Simulation summary

NbSiSe (P4/nmm), Ga substituting for Si, 1 in 8; r2SCAN+D3(BJ); ΔE_sub: 0.43 eV
ZrMo2B4(010) surface (Immm, No. 71), 8.2 Å film; r²SCAN; DOS near EF (about ±0.2 eV): 0.436 states/eV per atom
CoAu5In4(010) surface (Cm, No. 8), 8.8 Å film; GGA-PBEsol; calculated band gap: 0.00 eV
TaNbSi (Fmmm), (110) surface, 4.4 Å film; r²SCAN; work function Φ: 3.98 eV
ScInGaCrO6 (R3, No. 146); WC; largest on-site spin moment: 2.575 μ_B
Hf2Zr2C3 (P-1, No. 2), B_C (next to 3 Hf and 3 Zr), 1 in 12; r²SCAN; DOS near EF (about ±0.4 eV): 0.312 states/eV per atom
Heusler Co2FeSi; GGA-PBEsol; a-axis lattice constant: 5.544 Å; calculated density: 7.864 g/cm³; mean nearest-neighbour distance: 2.401 Å; average distance from Si to its 8 nearest neighbors: 2.401 Å [experiment: a = 5.64 Å (L2_1 Heusler, powder X-ray diffraction)]
cubic strontium ferrate(IV); HSE; largest on-site spin moment: 3.631 μ_B [experiment: ordered moment 2.96 μB (for Fe, at 2 K, by neutron diffraction, on a single crystal)]
SrYIr4 (F-43m, No. 216), Ir_Y (q = 0), 24-atom cell; AM05; DOS near EF (about ±0.4 eV): 0.912 states/eV per atom
Ge2AlTaO6, Bi_Ge in a sheet, 1 in 6; HSE12 (remark: doubtful); ionization potential: 3.92 eV
Ca2MnO4 (Pbam), (010) surface, 4.6 Å film; HSE; mean nearest-neighbour distance: 1.978 Å; slab thickness between the outermost nuclei: 3.318 Å; minimum atomic pair distance r_min: 1.872 Å
WIr, (110) film, about 8 Å thick, with Rh for the outermost Ir; DFT-LDA; calculated band gap: 0.00 eV
In5AlAs3PSb2 (Pm, No. 6); HSE; calculated band gap: 0.26 eV
HfTa2NbC4 (R3m), (11-20) surface, 6.3 Å film; DFT-LDA (remark: doubtful: it includes the strain energy of another functional's geometry); surface energy per unit area: 3.90 J m-2
Zr4CoAg (P4/mcc, No. 124); EAM (force field); modulus of rigidity (Hill average): 22.93 GPa; VRH Young's modulus: 64.37 GPa; c11: 128.7 GPa; c12: 118.0 GPa; c13: 89.37 GPa; c33: 153.7 GPa
SrSnS3 (Cmcm, No. 63), As_S (5-fold site), 1 in 18; GGA-PBEsol (remark: doubtful: it relaxed to a cell whose proportions differ from the given one's by over 8%); net spin magnetisation per cell: 0.573 μ_B; largest on-site spin moment: 0.224 μ_B
ZrSeTe (P63mc, No. 186), ultrathin sheet, 5 layers; mBEEF; electron affinity χ: 5.11 eV
PrMn2Ge2(100) surface (I4/mmm, No. 139), 3.9 Å film; r²SCAN (remark: doubtful); work function Φ: 3.91 eV
HgZnSSe (Cm, No. 8), Va_Hg (q = 0) (site 2 of 3), 48-atom cell, from the pure elements; PET-OMat-S+D3(BJ) (machine-learned potential); E_f: 1.03 eV
Ca2MgO3 (P-3m1), (11-20) surface, 8.1 Å film; DFT-LDA; ionization potential: 3.72 eV
Cs2Pb2STe2 (C2/m); GGA-PBEsol; lowest zone-center optical phonon frequency (negative if imaginary): 23.41 1/cm
HfTi2C2N (P3m1, No. 156), N_C (q = 0) (next to 6 Ti), 54-atom cell; HSE; DOS near EF (about ±0.4 eV): 0.176 states/eV per atom
Zr4TiIn5 (P4/mmm), (110) surface, 4.4 Å film; HSE; DOS near EF (about ±0.2 eV): 1.382 states/eV per atom
delta-Al3Ni2, Pt_Ni, 1 in 12; r²SCAN; a-axis lattice constant: 4.018 Å; unit cell dimension c: 4.904 Å; mean dopant–neighbour distance over the 11 closest atoms: 2.598 Å; relative change in volume per atom: 1.689 %
V2CGe(11-20) surface (P63/mmc, No. 194), 7.4 Å film; GGA-PBEsol; work function Φ: 4.17 eV
PdNi2Sn4(0001) surface (R-3m, No. 166), 8.9 Å film; HSE; DOS near EF (about ±0.2 eV): 0.428 states/eV per atom
Ba3Mg2Zn (P4/mmm, No. 123), Ga_Zn, 1 in 4; SevenNet-l3i5 (machine-learned potential); ΔE_sub: -0.29 eV
MnP-type PdSi (Pnma), Sn substituting for Si, 1 in 16; HSE; DOS near EF (about ±0.4 eV): 0.223 states/eV per atom
Ba2AuSn3 (Fmmm, No. 69), Al_Sn (site 1 of 2), 1 in 12; HSE (remark: doubtful: it includes the strain energy of another functional's geometry); ΔE_sub: 0.31 eV
Tl2WCl4Br2 (C2/m, No. 12), Va_Br (q = 0), 36-atom cell, from the pure elements; HSE (remark: doubtful: it includes the strain energy of another functional's geometry); E_f: 1.91 eV
Mg2GeO4 (Fd-3m), Pd substituting for Ge, 1 in 8; r²SCAN; net spin magnetisation per cell: 4 μ_B; largest on-site spin moment: 1.683 μ_B
ZrScCo4Al2 (P4/mmm); WC; net magnetic moment μ: 0.14 μB/atom